DFT results

formula & space group & case & experiment & theory & remark & result \\
\hline
monoclinic GeN$_{8}$Si$_{2}$Sn$_{3}$ & Pm & (001) plane strained biaxially by +1.5% & - & MACE-MPA-0 (machine-learned potential) & - & energy relative to the unstrained cell 4.115 meV/atom; mean in-plane stress, positive in tension 3.123 GPa \\
trigonal La$_{2}$O$_{6}$ScY & P3m1 & - & - & SevenNet-l3i5 (machine-learned potential) & - & volume 15 Å³ per atom \\
monoclinic S$_{4}$Se$_{2}$Sn$_{3}$ & Cm & (001) plane strained biaxially by -1.5% & - & PBE+D3(BJ) & - & hole mass (harmonic mean over directions) 0.718 m_e; energy relative to the unstrained cell 4.737 meV/atom; mean in-plane stress, positive in tension -2.161 GPa \\
Si2GeSn & R3m & -1% uniaxial strain along [0001] & - & PET-MAD-S 1.6 (machine-learned potential) & - & volume 24 Å³ per atom \\
rhombohedral CN$_{4}$Ti$_{3}$V$_{2}$ & R$\bar{3}$m & - & - & MACE-MPA-0 (machine-learned potential) & - & energy of formation -1.3 eV per atom \\
orthorhombic GaO$_{4}$P & Pmc2$_{1}$ & - & GaO4P (P3121): volume 12.74 Å³/atom (293 K, diffraction) & MACE-MPA-0 (machine-learned potential) & - & volume 9 Å³ per atom \\
rhombohedral PtSe$_{6}$SnZr & R3 & (0001) plane strained biaxially by +0.8% & - & rev-vdW-DF2 & - & strain normal to the (0001) plane -0.970 % \\
triclinic Hf$_{2}$N$_{8}$Si$_{3}$Zr & P1 & (010) plane strained biaxially by -1% & - & PBEsol & - & volume 11 Å³ per atom \\
Zn2HfSnO6 & R3 & +1% uniaxial strain along [11-20] & - & HSE06@PBE & - & calculated smallest direct gap 4.521 eV \\
rhombohedral F$_{6}$MnW & R$\bar{3}$ & (0001) plane strained biaxially by -1.6% & - & PET-OMat-S (machine-learned potential) & - & volume 16 Å³ per atom \\
cubic BaBiNaO$_{6}$Zr & F$\bar{4}$3m & (001) plane strained biaxially by +1% & - & PBEsol & - & volume 15 Å³ per atom \\
trigonal S$_{4}$WZr & P$\bar{3}$m1 & - & - & PBE+D3(BJ) & - & density of states within about 0.4 eV of the Fermi level 0.155 states/eV per atom; shear modulus (Hill average) 24.83 GPa; Young's modulus (Hill average) 64.36 GPa; elastic constant C11 171.2 GPa; elastic constant C12 67.74 GPa; elastic constant C13 8.55 GPa \\
monoclinic HfNbS$_{8}$TaZr & P2/m & - & - & PBE+D3(BJ) & - & lattice constant a 6.011 Å; lattice constant b 3.447 Å; lattice constant c 11.46 Å; density 5.595 g/cm³; mean distance to the nearest neighbour 2.484 Å; β of the conventional cell 90.14 ° \\
BaCaTi2O6 & Fm-3m & - & - & MACE-MPA-0+D3(BJ) (machine-learned potential) & - & bulk modulus 186 GPa \\
rhombohedral Cd$_{2}$S$_{4}$SeZn$_{3}$ & R3m & - & - & PET-OMat-S (machine-learned potential) & without LO-TO splitting & top optical phonon 321 cm⁻¹ \\
As$_{2}$S$_{3}$ & - & 2D sheet, in-plane uniaxial ε = +2%, ⊥ shortest lattice translation & - & PBEsol & - & lattice constant a 5.814 Å; lattice constant b 8.687 Å; mean distance to the nearest neighbour 2.269 Å; height between the outermost atoms 2.533 Å; shortest distance from S to its first shell of neighbours 2.265 Å; longest distance from S to its first shell of neighbours 2.288 Å \\